Cl1 Lu1 Se1 (space group Pmmn, orthorhombic)
functional: vdW-DF-C09
theoretical minimum direct band gap: 2.016 eV

beta-CsPbBr3, under biaxial strain of +1.2% in the (001) plane
functional: DFT-HSE06
theoretical minimum direct band gap: 2.582 eV
hole eff. mass (directional harmonic avg.): 0.225 m_0
E(ε) − E(0): 1.100 meV atom⁻¹
mean in-plane normal stress in the tension-positive convention: 0.383 GPa
observed: unstrained CsPbBr3 (Pnma): hole mass = 0.24 m_e (single crystal, angle-resolved photoelectron spectroscopy)

Ge3 Ru2 (space group R-3c, rhombohedral)
functional: DFT (LDA)
remark: doubtful: the gap is so narrow that the bands may be crossed or inverted
theoretical minimum direct band gap: 0.243 eV
observed: Ge3 Ru2 (tetragonal high-temperature phase, P-4c2): band gap = 0.34 eV (high-temperature phase, gap derived from resistivity, resistivity vs temperature)

As2 Br2 Mo1 W1 (space group P3m1, trigonal), +2% equibiaxial strain in (0001), other strain components zero
functional: rev-vdW-DF2
theoretical minimum direct band gap: 0.833 eV